Task: estimate the HSE06 hybrid DFT result for BaTeSe3 [Pnma, no. 62].
Answer: calculated smallest direct gap 2.02 eV, calculated Eg^SOC 1.82 eV and calculated smallest same-k valence-to-conduction gap with SOC 1.95 eV

Task: estimate the HSE06 hybrid DFT result for Rb6BiSb [P-6m2, no. 187].
Answer: calculated smallest direct gap 0.58 eV, calculated Eg^SOC 0.16 eV and calculated smallest same-k valence-to-conduction gap with SOC 0.20 eV

Task: estimate the HSE06 hybrid DFT result for CsSr2PaO5 [Immm, no. 71].
Answer: calculated smallest direct gap 5.18 eV, calculated Eg^SOC 4.91 eV and calculated smallest same-k valence-to-conduction gap with SOC 4.91 eV

Q: What does HSE06 hybrid DFT give for Ba2CuMgV2F14 [C2/c, no. 15]?
A: The calculated smallest direct gap is 3.19 eV.

Task: estimate the HSE06 hybrid DFT result for Rb3Pb2US6 [C2/m, no. 12].
Answer: calculated smallest direct gap 2.24 eV

Q: What does HSE06 hybrid DFT give for Li3SmBi2S6 [C2/m, no. 12] (remark: 4f levels left out)?
A: The calculated smallest direct gap is 2.91 eV.

Q: What does HSE06 hybrid DFT give for Cs2CuH3 [P63/mmc]?
A: The calculated smallest direct gap is 3.30 eV and the calculated Eg^SOC is 2.93 eV.

Q: What does r²SCAN+rVV10 give for Nd(NO3)(SO4)·3H2O [P21/m] (remark: 4f levels left out)?
A: The calculated smallest direct gap is 3.93 eV.

Q: What does HSE06 hybrid DFT give for MnB2O4 [C2/c, no. 15]?
A: The calculated smallest direct gap is 5.89 eV.

Q: What does HSE06 hybrid DFT give for Cs2PuO2Br4 [C2/m, no. 12]?
A: The calculated smallest direct gap is 2.10 eV.

Q: What does HSE06 hybrid DFT give for C8H5NO4 [Pna21, no. 33]?
A: The calculated smallest direct gap is 3.95 eV and the calculated Eg^SOC is 3.89 eV.

Task: estimate the HSE06 hybrid DFT result for BaCo2Si2O7 [C2/c, no. 15].
Answer: calculated smallest direct gap 4.65 eV

Q: What does HSE06 hybrid DFT give for RaNH [I4mm]?
A: The calculated smallest direct gap is 2.42 eV, the calculated Eg^SOC is 1.72 eV and the calculated smallest same-k valence-to-conduction gap with SOC is 2.34 eV.

Task: estimate the HSE06 hybrid DFT result for heterogenite (CoO2H) [R-3m, no. 166].
Answer: calculated smallest direct gap 4.19 eV and calculated Eg^SOC 4.03 eV

As measured, MgTe (F-43m) has a band gap of 3.67 eV (2 K) and a band gap of 3.6 eV.
Task: estimate the HSE06 hybrid DFT result for MgTe [F-43m].
Answer: calculated smallest direct gap 3.33 eV, calculated Eg^SOC 3.05 eV and calculated smallest same-k valence-to-conduction gap with SOC 3.05 eV

Task: estimate the HSE06 hybrid DFT result for Rb3Mn2Cl4F3 [Imm2, no. 44].
Answer: calculated smallest direct gap 5.62 eV

Task: estimate the HSE06 hybrid DFT result for Cs4Ni3F10 [Cmce, no. 64].
Answer: calculated smallest direct gap 6.25 eV

Task: estimate the r2SCAN meta-GGA result for BaSr2Ca2F10 [I4/mmm].
Answer: calculated smallest direct gap 7.23 eV

As measured, LiAlSe2 (Pna21) has a band gap of 3.6 eV (powder, optical band gap).
Task: estimate the HSE06 hybrid DFT result for LiAlSe2 [Pna21, no. 33].
Answer: calculated smallest direct gap 4.17 eV, calculated Eg^SOC 4.05 eV and calculated smallest same-k valence-to-conduction gap with SOC 4.05 eV

Task: estimate the HSE06 hybrid DFT result for AgIrO4 [P-1, no. 2].
Answer: calculated smallest direct gap 0.50 eV

Q: What does HSE06 hybrid DFT give for AgPuBr6 [C2/m]?
A: The calculated smallest direct gap is 1.17 eV.

Task: estimate the r²SCAN+U result for K2CuF4 [I4/mmm, no. 139].
Answer: calculated smallest direct gap 2.17 eV

Q: What does r²SCAN+rVV10 give for C8H20N2O4 [P-1, no. 2]?
A: The calculated smallest direct gap is 4.19 eV.

Task: estimate the r2SCAN meta-GGA result for BaRu(AsO4)2 [P-3, no. 147].
Answer: calculated smallest direct gap 0.43 eV